{"compound": "MgO₂Zn", "space_group": "P3m1", "system": "(112̄0) plane strained biaxially by +3%, remaining dimensions unchanged", "method": "DFT-LDA", "remark": "without LO-TO splitting", "highest zone-center phonon frequency [cm-1]": 523}
{"compound": "SnGe", "space_group": "Imm2", "system": "+1% biaxial strain in the (010) plane", "method": "r²SCAN", "longest distance from Ge to its first shell of neighbours [Å]": 2.669, "strain normal to the (010) plane [%]": -0.656}
{"compound": "Se₄SnTi", "system": "sheet, under an in-plane biaxial strain of +1.2%", "method": "LDA (VWN)", "theoretical band gap [eV]": 0.00}
{"compound": "MoReS₄", "space_group": "P6̄m2", "system": "keeping the MoReSe₄ lattice", "method": "vdW-DF", "density of states within about 0.2 eV of the Fermi level [states/eV per atom]": 0.447}
{"compound": "Al₄P₃Sb", "space_group": "R3m", "method": "PET-OMAD-S (machine-learned potential)", "remark": "without LO-TO splitting", "highest zone-center phonon frequency [cm-1]": 434}
{"compound": "Al₈Cu₃Ru", "space_group": "C2", "method": "GGA-PBE", "remark": "doubtful: it includes the strain energy of another functional's geometry", "formation energy [eV/atom]": -0.23}
{"compound": "pyrophanite (MnO₃Ti)", "system": "(0001) plane strained biaxially by -3%", "method": "GGA-PBEsol", "lattice constant a [Å]": 4.926, "lattice constant c [Å]": 14.48, "density [g/cm³]": 4.936, "mean distance to the nearest neighbour [Å]": 1.902, "shortest distance from Ti to its first shell of neighbours [Å]": 1.870, "longest distance from Ti to its first shell of neighbours [Å]": 2.067, "measured": "unstrained MnO3Ti (pyrophanite, R-3): density 4.54 g/cm³ (specific gravity of mineral); unstrained MnO3Ti (pyrophanite, ilmenite type, R-3): a = 5.155, c = 14.18 Å (298 K, X-ray diffraction)"}
{"compound": "Bi4Te3Se3", "system": "sheet, +1.5% biaxial strain in its plane", "method": "RPBE", "ionization energy [eV]": 5.37}
{"compound": "I₂Mg", "space_group": "R3̄m", "system": "(0001) plane strained biaxially by -1.6%", "method": "PBE+D4", "lowest optical phonon at the zone centre (negative if imaginary) [cm⁻¹]": 65.71}
{"compound": "O₆ReW", "space_group": "P4/mmm", "system": "initialized in orthorhombic Pmm2", "method": "PET-OMat-S (machine-learned potential)", "volume [Å³/atom]": 14.0}
{"compound": "Ga3AlO6", "space_group": "Cm", "system": "at 8 GPa", "method": "AM05", "theoretical smallest direct gap [eV]": 2.912, "measured": "Al0.5Ga1.5O3 (alloy, monoclinic beta, C2/m): band gap 5.15 eV (film, XPS energy loss onset)"}
{"compound": "NaO", "space_group": "Immm", "method": "r²SCAN", "volume [Å³/atom]": 12.8, "measured": "NaO (P-62m): volume 12.48 Å³/atom (diffraction)"}
{"compound": "O₆Pb₂SnZr", "space_group": "P4/mmm", "system": "at a pressure of 12 GPa", "method": "GGA-PBE", "theoretical band gap [eV]": 2.39}
{"compound": "Ni9Al2Ge", "space_group": "P4/mmm", "system": "+2.25% biaxial strain in the (100) plane", "method": "GGA-PBE", "theoretical band gap [eV]": 0.00}
{"compound": "Ga2Al5As7", "space_group": "C2", "system": "C2 order with 48% unlike pairs", "method": "HSE06@PBE", "theoretical smallest direct gap [eV]": 2.249}
{"compound": "VN", "space_group": "P63mc", "system": "+1.5% biaxial strain in the (0001) plane", "method": "GGA-PBE", "lattice constant a [Å]": 3.051, "lattice constant c [Å]": 5.404, "density [g/cm³]": 4.951, "mean distance to the nearest neighbour [Å]": 1.869, "shortest distance from V to its first shell of neighbours [Å]": 1.869, "longest distance from V to its first shell of neighbours [Å]": 1.948, "measured": "unstrained VN (cubic, Fm-3m): density 6.11 g/cm³"}
{"compound": "cubic Ag2O", "space_group": "Pn-3m", "system": "+1.5% uniaxial strain along [110]", "method": "GGA-PBE", "energy relative to the unstrained cell [meV/atom]": 0.060, "uniaxial stress, positive in tension [GPa]": -0.029}
{"compound": "Cs2WBr3I3", "space_group": "R3m", "method": "GGA-PBE", "remark": "doubtful: it includes the strain energy of another functional's geometry", "formation energy [eV/atom]": -0.98}
{"compound": "LaLuTaNbO8", "space_group": "P2", "system": "+1% biaxial strain in the (010) plane", "method": "LAK", "theoretical band gap [eV]": 4.08}
{"compound": "BaCu₂Se₂", "space_group": "I4/mmm", "method": "r²SCAN", "volume [Å³/atom]": 21.7, "measured": "volume 21.52 Å³/atom (diffraction)"}
{"compound": "ClINi", "system": "sheet", "method": "WC", "remark": "without LO-TO splitting", "highest zone-center phonon frequency [cm-1]": 234}
{"compound": "TiMoN2", "space_group": "P-3m1", "system": "at 5 GPa", "method": "GGA-PBEsol", "volume [Å³/atom]": 9.5}
{"compound": "CGa₃Sc", "space_group": "Pm3̄m", "method": "LDA (VWN)", "remark": "doubtful", "density of states within about 0.2 eV of the Fermi level [states/eV per atom]": 0.609}
{"compound": "Pt2Mo-type Ni₂V", "system": "(010) plane strained biaxially by +1.5%, remaining dimensions unchanged", "method": "GGA-PBE", "theoretical band gap [eV]": 0.00}